Computed values

formula & space group & case & theory & remark & result & lab value \\
\hline
Bi$_{2}$RuFeO$_{6}$ & C2/m & P = 4.5 GPa & HSE03 & - & largest spin moment on one atom 4.176 μB & - \\
YNMO & P-6m2 & - & GGA-PBEsol & - & largest spin moment on one atom 3.433 μB & Y2NiMnO6 (P21/c): ordered moment = 3.12 μB (for Mn, 10 K, neutron powder diffraction) \\
NaLiFe$_{2}$F$_{6}$ & Amm2 & +1% axial strain in the [001] direction & LDA & - & largest spin moment on one atom 3.638 μB & - \\
neodymium(III) sulfide & P-3m1 & - & GGA-PBEsol & - & largest spin moment on one atom 2.900 μB & - \\
LiFeS2O8 & C2/m & - & GGA-PBEsol & - & largest spin moment on one atom 4.027 μB & LiFeS2O8 (P21/c): ordered moment = 4.33 μB (for Fe, 1.85 K, neutron powder diffraction) \\
HfNi$_{12}$Ga$_{3}$ & P4/mmm & (001) biaxial strain, ε = -1% & LDA & - & largest spin moment on one atom 0.013 μB; energy relative to the unstrained cell 1.670 meV/atom; mean in-plane stress, positive in tension -2.247 GPa & - \\
La2CoVO6 & P21/c & - & PBE+U & - & largest spin moment on one atom 2.690 μB & - \\
SrBVO$_{5}$ & P3$_{1}$21 & - & r²SCAN & - & largest spin moment on one atom 0.000 μB & - \\
Mg$_{2}$Mn$_{3}$AlS$_{8}$ & R-3m & - & GGA-PBEsol & - & largest spin moment on one atom 2.195 μB & - \\
NaMnAs & P4/nmm & - & GGA-PBE & - & largest spin moment on one atom 3.429 μB & ordered moment = 4.01 μB (PbFCl type, for Mn, extrapolated to 0 K) \\
Zr2Fe3Ge & P63/mmc & - & GGA-PBE & - & largest spin moment on one atom 1.710 μB & - \\
Sr$_{2}$EuIn$_{7}$ & Cmcm & - & PBE+U & - & largest spin moment on one atom 6.760 μB & - \\
Ti2Nb2Ni2C & I-4m2 & - & GGA-PBE & - & largest spin moment on one atom 0.000 μB & - \\
beta-manganese pyrovanadate & - & - & SCAN & - & largest spin moment on one atom 4.262 μB & Mn2V2O7 (alpha, triclinic, P-1): ordered moment = 5.19 μB (single crystal, for Mn, 4 K, single-crystal neutron diffraction refinement) \\
La₂RuScO₆ & P4/mmm, no. 123 & - & GGA-PBE & doubtful & largest spin moment on one atom 0.508 μB & - \\
CrVO4-type iron vanadate & - & under +2.25% shear between [001] and [010] & GGA-PBE & not the ground state & largest spin moment on one atom 3.965 μB; energy relative to the unstrained cell 1.123 meV/atom; shear stress 1.304 GPa & unstrained FeVO4 (P-1): ordered moment = 4.51 μB (for Fe, the largest of three sites, along the ellipse's major axis, at 2 K, by neutron diffraction) \\